Simulation summary

tetragonal Ca2SrAsCl3 in P4/mmm, #123 by DFT (r2SCAN) => r2SCAN gap without the coupling 1.81 eV
monoclinic RbCO2F in P21/m, #11 by DFT (r2SCAN) => r2SCAN gap without the coupling 5.80 eV
monoclinic GaInS3 in C2/m, #12 by DFT (r2SCAN) => r2SCAN gap without the coupling 1.70 eV [experiment: GaInS3 (P61): band gap 2.73 eV (imaging spectroscopic ellipsometry)]
C14H8O3 in P21212 by DFT (r2SCAN) => r2SCAN gap without the coupling 3.20 eV
orthorhombic Ba2RbSbO5 in Immm, #71 by DFT (r2SCAN) => r2SCAN gap without the coupling 3.26 eV
monoclinic TiAl10Ba3O20 in C2/m, #12 by DFT (r2SCAN) => r2SCAN gap without the coupling 3.76 eV
triclinic La2Te4SO14 in P-1, #2 by DFT (r2SCAN) => r2SCAN gap without the coupling 3.89 eV
SrCaS2 in P4/nmm by DFT (r2SCAN) => r2SCAN gap without the coupling 2.83 eV
MgTeO4 in P21/c by DFT (r2SCAN) => r2SCAN gap without the coupling 2.18 eV
orthorhombic AlLiCs2Sb2 in Ibam, #72 by DFT (r2SCAN) => r2SCAN gap without the coupling 1.37 eV
monoclinic IrHBr4 in C2/c, #15 by DFT (r2SCAN) => r2SCAN gap without the coupling 1.94 eV
triclinic Hf15BaO31 in P1, #1 by DFT (r2SCAN) => r2SCAN gap without the coupling 3.91 eV